Within r2SCAN, IrPt₃Si₄ [#6] (under biaxial strain of +2.4% in the (010) plane, other dimensions fixed) is found to have a density of states within about 0.2 eV of the Fermi level of 0.239 states/eV per atom, an energy relative to the unstrained cell of 23.22 meV/atom and a mean in-plane stress, positive in tension of 9.801 GPa.
MnCd₄S₅ [#156] was studied in SevenNet-l3i5 (machine-learned potential), where its bulk modulus equals 55 GPa.
Hf₃VN₄ [#44] was studied in PET-OMat-S (machine-learned potential), where its volume equals 11 Å³/atom.
bct elemental tin [#139] was studied in revPBE, where its elastic constant C13 equals 40.61 GPa, its elastic constant C33 equals 59.46 GPa, its elastic constant C44 equals 11.53 GPa, its Poisson's ratio (Hill average) equals 0.393, its longitudinal speed of sound in a polycrystal equals 2.917 km/s and its transverse speed of sound in a polycrystal equals 1.227 km/s. When Sn (I41/amd) is measured, the longitudinal speed of sound is 3.32 km/s (293 K, isotropic solid) and the transverse speed of sound is 1.67 km/s (293 K, isotropic solid). When Sn (tetragonal, I41/amd) is measured, the Poisson's ratio is 0.33 (298 K).
Within r2SCAN, Li₂MnZrF₈ [#82] is found to have a theoretical gap between filled and empty bands at the mesh's k-points, which can be wider than the band gap (0 if under 0.1 eV) of 4.30 eV.
Within PET-OMAD-S (machine-learned potential), KBiHf₂O₆ [#38] ((001) biaxial strain, ε = +3%) is found to have an energy relative to the unstrained cell of 21.76 meV/atom and a mean in-plane stress, positive in tension of 8.068 GPa.
PtAg₃CuAl₃ [#99] was studied in r2SCAN, where its density of states within about 0.2 eV of the Fermi level equals 0.248 states/eV per atom.
Within PBEsol, a sheet of TaMoSe4 (-1.2% biaxial strain in its plane) is found to have a mean distance to the nearest neighbour of 2.539 Å, a height between the outermost atoms of 3.374 Å, a shortest distance from Ta to its first shell of neighbours of 2.555 Å and a longest distance from Ta to its first shell of neighbours of 2.560 Å.
Within revTPSS, B₂NSb [#156] is found to have a density of states within about 0.2 eV of the Fermi level of 0.253 states/eV per atom and a mean Fermi velocity of 4.783 10⁵ m/s.
HgZnSSe [#156] ((101̄0) biaxial strain, ε = -2.4%) was studied in Stillinger-Weber (force field), where its volume equals 23 Å³/atom.
Within non-SCC DFTB (tight binding), silicon(IV) oxide (SiO₂) [#180] ((0001) biaxial strain, ε = -2%) is found to have an energy relative to the unstrained cell of 4.478 meV/atom and a mean in-plane stress, positive in tension of -2.744 GPa.
Within HSE06@PBE, bismuth antimonate (BiSbO₄) [#65] is found to have a theoretical smallest direct gap of 3.186 eV.
LiPd2FeO4 [C2/m] (+2% biaxial strain in the (010) plane) was studied in PET-OMat-S (machine-learned potential), where its volume equals 12 Å³/atom.
Within MACE-MPA-0 (machine-learned potential), NbVO₄ [#65] (+1.5% uniaxial deformation along [001]) is found to have an energy relative to the unstrained cell of 2.028 meV/atom and a uniaxial stress, positive in tension of 3.724 GPa.
Within LAK, B20 cobalt monosilicide [#198] is found to have a volume of 11 Å³/atom.
Within PBEsol, Ga₄NPAs₂ [#111] (Imm2 ordered phase, 100% dissimilar pairs) is found to have a formation energy of -0.2 eV/atom.
Within PBE, scandium orthoaluminate (ScAlO₃) [#167] is found to have a volume of 10 Å³/atom. When ScAlO3 (Pnma) is measured, the volume is 9.30 Å³/atom (293 K, diffraction).
ZrMoCoSi2 [I-4m2] was studied in MACE-MPA-0 (machine-learned potential), where its volume equals 15 Å³/atom.
Within PBEsol, NbCrGe [#189] is found to have a volume of 14 Å³/atom.
Within LDA, B2 NiAl [Pm-3m] (at 8 GPa) is found to have a density of states within about 0.2 eV of the Fermi level of 0.380 states/eV per atom and a mean Fermi velocity of 7.748 10⁵ m/s.
Within PBE, copper (Cu) [#225] is found to have an elastic constant C44 of 90.79 GPa, a Poisson's ratio (Hill average) of 0.327, a longitudinal speed of sound in a polycrystal of 5.099 km/s, a transverse speed of sound in a polycrystal of 2.584 km/s and an elastic Debye temperature of 378.0 K. As measured, it has a C44 of 75.3 GPa (cubic, single crystal, 298 K, adiabatic), a Poisson's ratio of 0.34 (fcc, 293 K), a longitudinal speed of sound of 4620 m/s (mode not stated in source), a transverse speed of sound of 2.26 km/s (polycrystal, 293 K) and a Debye temperature of 320 K (approximate, rounded value).
Within PBE, NiAuSi4 [P4/mmm] is found to have a lattice constant a of 3.913 Å, a lattice constant c of 6.207 Å, a density of 6.429 g/cm³, a mean distance to the nearest neighbour of 2.424 Å, a shortest distance from Au to its first shell of neighbours of 2.617 Å and a longest distance from Au to its first shell of neighbours of 2.617 Å.
Within PBE, Co₃Pt₃Ni₂ [#160] is found to have a volume of 13 Å³/atom.
Within LDA, ZrSi₂GeO₈ [#2] (remark: doubtful: it includes the strain energy of another functional's geometry) is found to have a formation energy of -2.9 eV/atom.